Calculated properties

crystal & symmetry & system & measured & theory & cell volume per atom [Å3/atom] \\
\hline
FeRuP$_{4}$ & No. 14 & - & - & r2SCAN meta-GGA & 13.6 \\
RbAlTe$_{2}$ & No. 15 & - & - & r2SCAN meta-GGA & 39.4 \\
La$_{2}$PBr$_{2}$ & No. 164 & - & - & optB86b-vdW & 31.2 \\
Th$_{2}$Al & No. 140 & - & - & r2SCAN+rVV10 & 27.9 \\
Li2BC & P-6m2 & - & - & r2SCAN meta-GGA & 10.1 \\
LuAu$_{4}$ & No. 87 & non-spin-polarized & - & r2SCAN+rVV10 & 18.2 \\
CsNaSe & No. 129 & - & volume 33.56 Å³/atom (diffraction) & r2SCAN+rVV10 & 32.8 \\
Cs$_{3}$Ta$_{3}$O$_{6}$(BO$_{3}$)$_{2}$ & No. 157 & - & - & r2SCAN meta-GGA & 14.0 \\
ZnBeBr$_{4}$ & No. 23 & - & - & r2SCAN+rVV10 & 28.2 \\
Ti$_{2}$InB$_{2}$ & No. 187 & - & - & r2SCAN+rVV10 & 12.8 \\
KNi$_{3}$Pb$_{5}$ & No. 191 & - & - & r2SCAN meta-GGA & 25.8 \\
Nb$_{2}$Be & No. 140 & - & - & r2SCAN meta-GGA & 14.8 \\
Cs$_{2}$AgScCl$_{6}$ & No. 225 & - & - & HSE06+D3 & 27.8 \\
BaCaAs$_{2}$O$_{7}$ & No. 2 & - & - & r2SCAN meta-GGA & 15.1 \\
Pt$_{2}$Si & No. 189 & - & Pt2Si (I4/mmm): volume 15.49 Å³/atom (diffraction) & r2SCAN meta-GGA & 14.6 \\
Ca(SCN)$_{2}$ & No. 14 & - & Ca(SCN)2 (C2/c): volume 17.37 Å³/atom (diffraction) & r2SCAN meta-GGA & 19.8 \\
NaC$_{4}$N$_{3}$ & No. 2 & - & - & r2SCAN meta-GGA & 15.5 \\
NdIrPt$_{2}$Be$_{2}$ & No. 66 & - & - & r2SCAN+rVV10 & 15.0 \\
ordered Ga$_{0.5}$Al$_{0.5}$Se & No. 160 & - & - & r2SCAN+rVV10 & 24.7 \\
LaBiO$_{3}$ & No. 14 & - & - & r2SCAN meta-GGA & 17.2 \\
MnOsAs & No. 189 & - & - & r2SCAN meta-GGA & 15.0 \\
Ag$_{2}$ZrBr$_{6}$ & No. 162 & - & - & r2SCAN+rVV10 & 27.7 \\
ZrNBr & No. 129 & - & ZrNBr (Pmmn): volume 21.37 Å³/atom (diffraction) & r2SCAN+rVV10 & 19.2 \\
In$_{2}$S$_{3}$ & No. 164 & - & In2S3 (R-3c): volume 21.83 Å³/atom (diffraction) & optB86b-vdW & 24.5 \\
LiAsH2 & C2 & - & - & r2SCAN+rVV10 & 15.6 \\
K$_{2}$GeI$_{4}$ & No. 32 & - & - & DFT (PBE) & 44.6 \\
Ba$_{4}$Cu$_{7}$Ge$_{3}$P$_{13}$ & No. 161 & - & - & r2SCAN meta-GGA & 19.2 \\
LuPt$_{2}$Te$_{6}$ & No. 164 & - & - & rev-vdW-DF2 & 27.1 \\
Ac$_{3}$Ir & No. 166 & - & - & r2SCAN meta-GGA & 40.8 \\
CsTlTe$_{3}$ & No. 59 & - & - & r2SCAN+rVV10 & 38.1 \\
In2O2(CO3) & Cm & - & - & HSE06 hybrid DFT & 12.4 \\
Lu7HfCu8Si8 & P-3m1 & - & - & r2SCAN meta-GGA & 17.1 \\